{"formula": "rhombohedral SrMgSe2 (strontium magnesium selenide)", "sg": "R-3m, no. 166", "xc": "HSE06@PBE", "computed smallest valence-to-conduction band gap at the same k-point [eV]": 3.301}
{"formula": "trigonal RuCoNiGe6 (ruthenium cobalt nickel germanide)", "sg": "P3m1, no. 156", "xc": "DFT (PBEsol)", "electronic density of states near the Fermi level (within about 0.2 eV) [states/eV per atom]": 0.440}
{"formula": "orthorhombic Ca2GeO4", "sg": "Pbam, no. 55", "xc": "BLYP", "effective mass of electrons [m₀]": 0.40}
{"formula": "hexagonal intermetallic Lu5Sn3", "sg": "P63/mcm, no. 193", "xc": "PET-OMat-S (machine-learned potential)", "Hill shear modulus [GPa]": 48.10, "VRH Young's modulus [GPa]": 117.5, "elastic constant C11 [GPa]": 146.2, "elastic constant C12 [GPa]": 45.72, "elastic constant C13 [GPa]": 33.84, "elastic constant C33 [GPa]": 120.0}
{"formula": "tetragonal Mn2SeTe", "sg": "P-4m2, no. 115", "xc": "PET-OMat-S (machine-learned potential)", "remark": "not the ground state", "elastic constant C44 [GPa]": 16.63, "ν (Hill average)": 0.345, "longitudinal wave speed c_L in a polycrystal [km s⁻¹]": 3.280, "isotropic aggregate V_S [km s⁻¹]": 1.597, "θ_D^el [K]": 174.0}
{"formula": "hexagonal CsMgCl3", "sg": "P63/mmc", "case": "-0.75% uniaxial strain along [0001]", "observed": "unstrained CsMgCl3 (P63/mmc): band gap 8.5 eV", "xc": "HSE03", "computed VBM–CBM gap [eV]": 6.23}
{"formula": "BaHfTi2O7", "sg": "Imma", "case": "at 16 GPa", "xc": "DFT (PBEsol)", "hole effective mass m_h* harmonically averaged over directions [m₀]": 0.704}
{"formula": "orthorhombic Sc6GaN7 (scandium gallium nitride)", "sg": "Immm, no. 71", "xc": "SevenNet-0+D3(BJ) (machine-learned potential)", "lowest ω_opt(Γ) (< 0 if imaginary) [cm-1]": 107.9}